formula & symmetry & functional & V/N [Å³/atom] & measured \\
\hline
Mg2RuRh & Pmmn & r2SCAN & 15.1 & - \\
trigonal SrBaNa$_3$N & P3m1, trigonal & r2SCAN & 35.7 & - \\
KSeCN & P21/c & r2SCAN+rVV10 & 23.2 & - \\
monoclinic Pb$_2$GeS$_4$ & P2$_1$/c, monoclinic & r2SCAN+rVV10 & 25.5 & volume = 25.22 Å³/atom (diffraction) \\